r2SCAN+D3(BJ) predicts that CH4 (space group I-43m, No. 217) (remark: doubtful: two programs disagree under rev-vdW-DF2) has a volume per atom of 9 Å³ per atom. BLYP predicts that WNbPt2 (space group Cmmm) has a volume per atom of 17 Å³ per atom. PET-MAD-S 1.6 (machine-learned potential) predicts that Hg3Mg5S7Se (space group P3m1, No. 156) has a volume per atom of 24 Å³ per atom. DFT-r2SCAN predicts that Pd2AuTl (space group Fm-3m, No. 225) has a volume per atom of 17 Å³ per atom. DFT-PBEsol gives PtMg7 (space group Fm-3m, No. 225) a volume per atom of 20 Å³ per atom. PET-OMat-S (machine-learned potential) gives Ga3AlNSb3 (space group Pmm2, No. 25) a volume per atom of 24 Å³ per atom. DFT-PBEsol predicts that Ba2CoNbO6 (space group Fm-3m, No. 225) has a volume per atom of 12 Å³ per atom. MACE-MPA-0 (machine-learned potential) gives BaSrLuFeO6 (space group F-43m, No. 216) a volume per atom of 14 Å³ per atom. DFT-PBEsol gives Ti4Mn3Fe (space group P4/mmm, No. 123) (+3% biaxial strain in the (100) plane) a volume per atom of 13 Å³ per atom. DFT-PBEsol gives CoNi2Cu3Al6 (space group Pm, No. 6) (+3% biaxial strain in the (001) plane) a volume per atom of 13 Å³ per atom. WC gives TlIF6 (space group R-3m, No. 166) a volume per atom of 19 Å³ per atom. DFT-PBEsol gives KAuCl4 (space group P2_1/c, No. 14) (+0.8% uniaxial strain along [010]) a volume per atom of 28 Å³ per atom. Experimentally, unstrained KAuCl4 (P21/c) has a volume of 27.61 Å³/atom (diffraction). CHGNet 0.3.0 (machine-learned potential) gives Al4Se4TeS (space group Pmm2, No. 25) (+1.5% biaxial strain in the (100) plane) a volume per atom of 29 Å³ per atom. SevenNet-l3i5 (machine-learned potential) predicts that HfZrSi2O8 (space group Pm, No. 6) has a volume per atom of 11 Å³ per atom. HSEsol predicts that RhCu3Al6 (space group P3m1, No. 156) has a volume per atom of 15 Å³ per atom. EAM (force field) predicts that CsCl-type PdAl (-1% uniaxial strain along [111]) has a volume per atom of 16 Å³ per atom. SevenNet-0+D3(BJ) (machine-learned potential) gives C28H26Si2 (space group P-1, No. 2) a volume per atom of 11 Å³ per atom. Measurements on it find a volume of 11.02 Å³/atom (296 K, diffraction). PET-OMat-S (machine-learned potential) predicts that Ta4Cu5 (space group I4/mmm, No. 139) has a volume per atom of 15 Å³ per atom. DFT-r2SCAN predicts that Y4Si2SeS (space group R3m, No. 160) has a volume per atom of 25 Å³ per atom. SevenNet-0 (machine-learned potential) predicts that Ca2TlGaN2 (space group P4mm, No. 99) has a volume per atom of 18 Å³ per atom. DFT-r2SCAN gives SrCaSnP2 (space group Cmc2_1, No. 36) a volume per atom of 27 Å³ per atom. optB88-vdW predicts that RuNiCu (space group Imm2, No. 44) (+1.6% uniaxial strain along [010]) has a volume per atom of 12 Å³ per atom. DFT-PBEsol gives AlB5N6 (space group P3m1, No. 156) (at 6 GPa) a volume per atom of 6 Å³ per atom. PET-OMat-S+D3(BJ) (machine-learned potential) predicts that paraguanajuatite (Bi2Se3) has a volume per atom of 28 Å³ per atom. When it is measured, the volume is 28.38 Å³/atom (diffraction).